Calculated properties

Formula; Symmetry; System; experiment; Theory; Remark; Result
tetragonal GdFe5Si3; No. 123; -; -; r2SCAN+rVV10; -; net spin moment 0.5 Bohr magnetons per atom
tetragonal FeCuSb; No. 129; -; ordered moment 1.5 μB (for Fe, neutron powder diffraction), saturation moment per atom 0.5667 μB (polycrystal, 2 K, SQUID magnetometry); r²SCAN; -; "largest local moment 2.81 Bohr magnetons; spontaneous magnetization 0.63 T; magnitude of the spin polarisation of the Fermi-level density of states 22 %; energy advantage of parallel spin alignment over the best alternative arrangement 17 meV per magnetic atom"
tetragonal Fe4Co5; No. 139; -; -; r2SCAN+rVV10; -; net spin moment 2.3 Bohr magnetons per atom
cubic Y12Ni6Sb; No. 204; -; -; r²SCAN; -; volume 24 Å^3/atom
orthorhombic CeRhAl; No. 62; neutral V_Al center; -; r²SCAN; -; change in total cell magnetization due to one vacancy 0.56 Bohr magnetons
Al4V2O9; P-3c1; -; -; r2SCAN+U; -; net spin moment 0.0 Bohr magnetons per atom
monoclinic NaCaPd2Si; No. 5; -; -; DFT-LDA; -; "shear elastic modulus 30 GPa; tensile modulus 78 GPa"
monoclinic Na2SnSe3; No. 14; -; -; GGA-PBEsol; -; volume 27 Å^3/atom
hexagonal AlHf4N3; No. 194; -; -; r2SCAN+rVV10; -; bulk elastic modulus 209 GPa
ilmenite-type ZnTiO3; R-3; -; band gap 3.06 eV; an optimally tuned hybrid with spin-orbit coupling; -; calculated bandgap energy 5.1 eV
Y2IrGe2; C2/m; neutral Y vacancy, Y-rich; -; HSE; -; formation enthalpy 3.8 eV
orthorhombic Ca3Ti2O7; No. 36; (100) slab; -; r²SCAN; -; surface energy γ 0.9 J/m2
δ3-MoN; -; -; volume 10.01 Å³/atom (diffraction); r²SCAN; -; volume 10 Å^3/atom
monoclinic Sc2Ti3Si4; No. 14; (001) slab; -; r2SCAN+rVV10; -; work function φ 3.7 eV
Li2OsO4; P-1; -; -; r2SCAN+rVV10; -; bulk elastic modulus 84 GPa
triclinic Mn16TiSi15O48; No. 1; -; -; PBE0; the magnetic order is undecided; net spin moment 0.0 Bohr magnetons per atom
orthorhombic K3SbSeS3; No. 36; (001) slab; -; r²SCAN; -; surface energy γ 0.3 J/m2
orthorhombic ZrMnSi; No. 62; double counting: fixed, kelvin: 600; -; r2SCAN+DMFT at 600 K with a fixed double counting, paramagnetic; -; "gap in the paramagnetic DMFT spectral function 0.0 eV; largest instantaneous local magnetic moment along one axis from DMFT 2.63 Bohr magnetons"
trigonal ZrWMoO8; No. 156; -; -; r2SCAN+D4; -; "ρ_calc 4.67 g/cm^3; E_hull (compound itself excluded from the hull) 40 meV per atom"
monoclinic Ni2Te4I; No. 12; (001) slab; -; r2SCAN+rVV10; -; surface energy γ 0.2 J/m2
rhombohedral Zr16Mo4C19O; No. 160; NSP calculation; -; r²SCAN; -; volume 12 Å^3/atom
tetragonal Mn3Co4Ge; No. 123; -; -; r²SCAN; -; "largest local moment 3.14 Bohr magnetons; spontaneous magnetization 1.65 T; magnitude of the spin polarisation of the Fermi-level density of states 93 %; energy advantage of parallel spin alignment over the best alternative arrangement 42 meV per magnetic atom"
monoclinic Ni4Au2Si7; No. 12; -; -; r²SCAN; -; volume 14 Å^3/atom
rhombohedral GeAs2Te4; No. 160; -; -; r2SCAN+rVV10; -; net spin moment 0.0 Bohr magnetons per atom